Simulation summary

[DFT (PBE)] α-HScO2 (space group Pnma, No. 62): lattice parameter a = 10.37 Å, lattice parameter b = 3.234 Å, unit cell dimension c = 4.819 Å, mass per unit volume = 3.206 g cm⁻³, mean nearest-neighbour (NN) spacing = 1.464 Å; vs experiment: HScO2 (orthorhombic, Cmcm): density = 3020 kg/m³, or 3.02 g/cm³
[DFT (PBEsol)] trigonal MgPb2Se2Te (space group P-3m1, No. 164), uniaxial strain ∥ [0001]: +0.8%: lattice parameter a = 4.223 Å, unit cell dimension c = 10.62 Å, mass per unit volume = 7.330 g cm⁻³, mean nearest-neighbour (NN) spacing = 2.963 Å, shortest Pb–neighbor distance in the first coordination shell = 3.066 Å, maximum first-shell Pb–neighbour separation r_max = 3.171 Å
[DFT (PBEsol)] trigonal ordered CuIn0.5Ga0.5O2 (space group P-3m1, No. 164): lattice parameter a = 3.129 Å, unit cell dimension c = 11.52 Å, mass per unit volume = 6.385 g cm⁻³, mean nearest-neighbour (NN) spacing = 1.896 Å
[DFT (PBEsol)] orthorhombic NiPtMnFe (space group Pmmm, No. 47): lattice parameter a = 3.639 Å, lattice parameter b = 3.662 Å, unit cell dimension c = 3.679 Å, mass per unit volume = 12.35 g cm⁻³, mean nearest-neighbour (NN) spacing = 2.581 Å, shortest Ni–neighbor distance in the first coordination shell = 2.581 Å
[r2SCAN meta-GGA] SnWO5 (space group Pmn21), -1.5% biaxial strain in the (010) plane: lattice parameter a = 3.745 Å, lattice parameter b = 3.892 Å, unit cell dimension c = 13.18 Å, mass per unit volume = 6.615 g cm⁻³, mean nearest-neighbour (NN) spacing = 1.874 Å, shortest Sn–neighbor distance in the first coordination shell = 1.942 Å
[DFT (PBEsol)] PtNi3Ge2Si2 (space group Pm), +0.5% uniaxial strain along [010]: lattice parameter a = 5.311 Å, lattice parameter b = 3.460 Å, unit cell dimension c = 11.57 Å, mass per unit volume = 8.948 g cm⁻³, mean nearest-neighbour (NN) spacing = 2.329 Å, shortest Ge–neighbor distance in the first coordination shell = 2.306 Å
[DFT (PBE)] trigonal GaIn2N2As (space group P3m1, No. 156), uniaxial strain ∥ [0001]: -2%: lattice parameter a = 3.725 Å, unit cell dimension c = 18.17 Å, mass per unit volume = 6.119 g cm⁻³, mean nearest-neighbour (NN) spacing = 2.193 Å, shortest Ga–neighbor distance in the first coordination shell = 1.943 Å, maximum first-shell Ga–neighbour separation r_max = 2.203 Å
[DFT (PBE)] Zr6FeTe2 (space group P-62m), -3% biaxial strain in the (0001) plane: lattice parameter a = 7.599 Å, unit cell dimension c = 3.715 Å, mass per unit volume = 7.673 g cm⁻³, mean nearest-neighbour (NN) spacing = 2.799 Å, shortest Fe–neighbor distance in the first coordination shell = 2.597 Å, maximum first-shell Fe–neighbour separation r_max = 2.597 Å; vs experiment: unstrained Zr6FeTe2 (P-62m): a = 7.752, c = 3.626 Å (single crystal, single-crystal diffraction)
[DFT (PBE)] Co4HfNbSi4 (space group Cmmm), +1.6% biaxial strain in the (010) plane: lattice parameter a = 5.294 Å, lattice parameter b = 9.588 Å, unit cell dimension c = 5.295 Å, mass per unit volume = 7.655 g cm⁻³, mean nearest-neighbour (NN) spacing = 2.372 Å, shortest Hf–neighbor distance in the first coordination shell = 2.889 Å
[DFT (PBEsol)] Fe3Ni2 (space group P4/mmm), +1% biaxial strain in the (001) plane: lattice parameter a = 2.466 Å, unit cell dimension c = 17.94 Å, mass per unit volume = 8.670 g cm⁻³, mean nearest-neighbour (NN) spacing = 2.466 Å, shortest Fe–neighbor distance in the first coordination shell = 2.466 Å, maximum first-shell Fe–neighbour separation r_max = 2.582 Å
[DFT (PBE)] hexagonal Cu2AgCo (space group P6/mmm, No. 191): lattice parameter a = 5.192 Å, unit cell dimension c = 8.380 Å, mass per unit volume = 7.484 g cm⁻³, mean nearest-neighbour (NN) spacing = 2.521 Å
[DFT (PBE)] MgAl2CGe (space group P3m1): lattice parameter a = 3.767 Å, unit cell dimension c = 6.420 Å, mass per unit volume = 3.430 g cm⁻³, mean nearest-neighbour (NN) spacing = 2.300 Å